[mBEEF] W4V2CN5 [P3m1], lattice parameters set to Nb4V2CN5 values: density of states within about 0.4 eV of the Fermi level = 0.572 states/eV per atom
[r2SCAN] MgCd2HgSe4 [I-42m], -1.2% biaxial strain in the (001) plane: volume = 28.1 Å³ per atom
[PBEsol] Fe3Ni3SbAs2 [P-62m] (remark: not the ground state; doubtful: the cell and its end members may not have kept one structure): energy of mixing from FeNiAs and FeNiSb in the P-62m structure = 35.13 meV/atom
[r2SCAN] Li3BiSe3S [Cm]: lowest optical phonon at the zone centre (negative if imaginary) = 54.80 cm⁻¹
[r2SCAN] TlCu3O2 [P2], under 20 GPa pressure (remark: without LO-TO splitting): highest zone-center phonon = 701 cm⁻¹
[r2SCAN] AuAlSnS4 [I-4] (remark: without LO-TO splitting): highest zone-center phonon = 441 cm⁻¹
[r2SCAN+SOC] Ti6IrBi [Pm-3], +1.5% isotropic strain within the (001) plane: calculated band gap = 0.00 eV
[PET-OMAD-S (machine-learned potential)] Al5P4As [I-4m2], -1.2% uniaxial strain along [100]: mean lattice thermal conductivity at 300 K = 39.01 W/(m K), lattice thermal conductivity across the c axis at 300 K = 45.51 W/(m K), mean lattice thermal conductivity at 300 K with a single isotope of each element = 39.01 W/(m K)
[r2SCAN] Nb4VGe [Amm2]: formation energy = -0.16 eV per atom
[optB86b-vdW] CoAl [P6/mmm]: density of states within about 0.2 eV of the Fermi level = 1.165 states/eV per atom, spin polarisation near the Fermi level = -60.60 %, largest spin moment on one atom = 0.538 μB
[PBEsol] half-Heusler MgPtSb [F-43m]: density of states within about 0.4 eV of the Fermi level = 0.425 states/eV per atom, highest zone-centre vibration of the computed cell = 247.2 cm⁻¹
[HSE06] SrCa2Ga [P4/mmm]: formation energy = -0.19 eV per atom
[evGW@r2SCAN] Ag2HgCl2Br2 [C2], shear strain of +2.25% between the [001] and [010] directions: calculated smallest direct gap = 3.587 eV
[TM] Fe2Co3Sn [P-3m1], lattice parameters set to Fe2Co3Ge values: density of states within about 0.2 eV of the Fermi level = 0.745 states/eV per atom, spin polarisation near the Fermi level = -57.50 %, largest spin moment on one atom = 2.774 μB
[MVS] TaN2F4 [P-1], -3% [001] uniaxial strain: density of states within about 0.2 eV of the Fermi level = 0.694 states/eV per atom
[HSE06] CaScLi2Ga2 [P-3m1], +4.5% isotropic strain within the (0001) plane: density of states within about 0.2 eV of the Fermi level = 0.491 states/eV per atom, energy relative to the unstrained cell = 30.03 meV/atom, mean in-plane stress, positive in tension = 4.614 GPa
[r2SCAN+SOC] Ti3NiPd2Ge3 [Amm2], +1.5% uniaxial strain along [100]: volume = 15.0 Å³ per atom
[CAM-B3LYP] LiLaTiO4 [P4/nmm]: calculated band gap = 7.19 eV
[PBEsol] zinc-blende BeS [F-43m]: mean lattice thermal conductivity at 300 K = 180.6 W/(m K), mean lattice thermal conductivity at 300 K with a single isotope of each element = 199.6 W/(m K)
[PBEsol+SOC] MnPtBr6 [R-3] (remark: not the ground state): largest spin moment on one atom = 4.245 μB, largest orbital moment on one atom, in size = 0.029 μB
[PBEsol] CaGa2SiP2N2 [Fmm2]: bulk modulus = 102 GPa
[LDA] Ga2Al2Te3SSe2 [P1] (remark: doubtful: it includes the strain energy of another functional's geometry): energy of mixing from GaAlS2Se and GaAlTe2Se in the Cm structure = 14.00 meV/atom
[rVV10] ZnIn2Se4 [R3m], on the lattice of ZnIn2S4: calculated smallest direct gap = 0.181 eV; vs observed: unstrained ZnIn2Se4 (alloy, I-42m): smallest direct gap 1.82 eV
[r2SCAN] La2Pt2Hg [Immm] (remark: doubtful: it relaxed to a cell whose proportions differ from the given one's by over 8%): bulk modulus = 85 GPa
[r2SCAN] MgHg4SeTe4 [Imm2]: formation energy = -0.40 eV per atom
[N12] ZnCd2STe2 [P3m1]: formation energy = -0.35 eV per atom
[TASK] Cd2Zn3S2Se3 [Imm2], +0.5% isotropic strain within the (001) plane: calculated smallest direct gap = 2.468 eV
[r2SCAN+D3(BJ)] Cl [Fmmm], at 2 GPa: volume = 24.9 Å³ per atom; vs observed: Cl (Cmce) at ambient pressure: volume 28.86 Å³/atom (113 K, diffraction)
[HSE06] SnIn2GeN4 [I-42m]: volume = 15.0 Å³ per atom
[OFR2] TiV3Ru4 [P4/mmm] (remark: doubtful: it includes the strain energy of another functional's geometry): formation energy = -0.37 eV per atom
[PBEsol] BaRh2GeAs [I4mm], +1.5% isotropic strain within the (001) plane: volume = 21.0 Å³ per atom
[HSE06] BaPt3Cu2 [P6/mmm]: density of states within about 0.2 eV of the Fermi level = 0.215 states/eV per atom